Measurements on Ba2CoSi2O7 (P-421m) find a volume of 14.85 Å³/atom (293 K, diffraction). According to GGA-PBEsol, Ba2CoSi2O7 in P-421m has a volume per atom of 15.2 A^3/atom.